[r2SCAN+D3(BJ)] Ga4SnGe3Se4 in Cm (remark: doubtful: it includes the strain energy of another functional's geometry): formation energy from the elements = -0.37 eV atom⁻¹
[AM05] TiAu₂Cu in P4/mmm, tetragonal: formation energy from the elements = -0.26 eV atom⁻¹
[r2SCAN] TaRuCo in P6₃/mmc, hexagonal, -3% [0001] uniaxial strain: theoretical bandgap energy = 0.00 eV
[r2SCAN] D019 Fe₃Sn in P6₃/mmc, hexagonal, +1% [11̄00] uniaxial strain: mean atomic volume = 14.2 Å³/atom; vs experiment: unstrained Fe3Sn (P63/mmc): volume 13.98 Å³/atom (diffraction)
[rev-vdW-DF2] Li5AgCu4 in Cmmm, -2.25% uniaxial strain along [100]: electronic DOS in a window of about ±0.2 eV centered on the Fermi energy = 0.311 states/eV per atom
[PET-OMat-S (machine-learned potential)] LiTlHfF6 in P312: lowest Γ-point phonon frequency excluding acoustic modes (imaginary reported as negative) = 42.14 1/cm
[PBEsol] ordered CdS₀.₆Te₀.₄ in C2, monoclinic: theoretical bandgap energy = 0.68 eV; vs experiment: CdS0.6Te0.4 (alloy): optical gap 1.54 eV (film, direct allowed transition, Tauc plot)
[HSE06] Li₂AgSn in Fm3̄m, cubic: theoretical bandgap energy = 0.00 eV